{"formula": "Co₂Ni", "sg": "I4₁/amd, No. 141", "case": "(001) face, 10.3 Å thin film", "xc": "HSE06", "remark": "doubtful: it includes the strain energy of another functional's geometry", "surface energy [J/m²]": 1.31}
{"formula": "cesium hexachlorostannate(IV) (Cs₂SnCl₆)", "sg": "P3̄m1, No. 164", "xc": "LDA", "theoretical smallest direct gap [eV]": 2.627, "experiment": "Cs2SnCl6 (Fm-3m): optical gap = 4.89 eV (powder, diffuse reflectance)"}
{"formula": "Ti₂NbCo₆Pt₃", "sg": "Pm, No. 6", "case": "iron replacing platinum (next to 8 Co, 2 Nb and 2 Ti), sublattice concentration 1/6", "xc": "HSE06", "density of states within about 0.4 eV of the Fermi level [states/eV per atom]": 0.276, "spin polarisation near the Fermi level [%]": -11.13, "net spin moment of the cell [μB]": 11.45, "largest spin moment on one atom [μB]": 2.697}
{"formula": "KTaO3", "sg": "Pm-3m", "case": "As substituting for Ta, 25% As", "xc": "LDA", "median energy of the optical transitions [eV]": 6.470}
{"formula": "HfTaAl₄", "sg": "F4̄3m, No. 216", "case": "titanium replacing hafnium, sublattice concentration 1/4", "xc": "revTPSS", "density of states within about 0.4 eV of the Fermi level [states/eV per atom]": 0.477}
{"formula": "TiMo₃Se₄Te₄", "sg": "P3m1, No. 156", "case": "neutral molybdenum vacancy defect (site 2 of 3), 36-atom cell, μ_i = μ_i(pure element)", "xc": "PET-OMat-S (machine-learned potential)", "remark": "doubtful: it includes the strain energy of another functional's geometry", "defect formation energy [eV]": 3.46}
{"formula": "ordered Ta₀.₂₅Nb₀.₇₅NiSi", "sg": "Pm, No. 6", "xc": "PBEsol", "density of states within about 0.4 eV of the Fermi level [states/eV per atom]": 0.600, "shear modulus (Hill average) [GPa]": 104.8, "Young's modulus (Hill average) [GPa]": 272.3, "highest zone-centre vibration of the computed cell [cm⁻¹]": 428.1, "energy of mixing from NbNiSi and TaNiSi in the Pnma structure [meV/atom]": -0.753, "Poisson's ratio (Hill average)": 0.300}
{"formula": "tetragonal perovskite lead titanium oxide", "case": "magnesium replacing titanium, sublattice concentration 1/8", "xc": "r2SCAN", "lattice constant a [Å]": 3.816, "lattice constant c [Å]": 4.568, "mean distance from the doped site to its 5 nearest neighbours [Å]": 2.039, "change in volume per atom [%]": 0.452}
{"formula": "ordered Sn₀.₃₁₂₅Ge₀.₃₁₂₅Si₀.₃₇₅", "sg": "P3m1, No. 156", "case": "antimony replacing germanium (site 5 of 5), sublattice concentration 1/15", "xc": "LDA", "remark": "doubtful", "net spin moment of the cell [μB]": 0.000, "largest spin moment on one atom [μB]": 0.000}
{"formula": "ZrSiO4", "sg": "I41/amd", "case": "Ga substituting for Zr, 1 in 6", "xc": "HSE06", "theoretical widest gap near the Fermi level [eV]": 5.289, "theoretical gap between filled and empty levels [eV]": 0.000, "net spin moment of the cell [μB]": 0.999, "largest spin moment on one atom [μB]": 0.103, "experiment": "undoped ZrSiO4 (body-centred tetragonal, I41/amd): band gap = 6.5 eV (approximate)"}
{"formula": "InAl2NP2", "sg": "I-4m2", "xc": "r2SCAN+SOC", "volume [Å³ per atom]": 17.8}
{"formula": "Au₃Ag₅In₄", "sg": "P3m1, No. 156", "case": "neutral gold on the silver site (next to 6 Ag and 6 In), 48-atom cell, μ_i = μ_i(pure element)", "xc": "PBEsol", "defect formation energy [eV]": -0.23}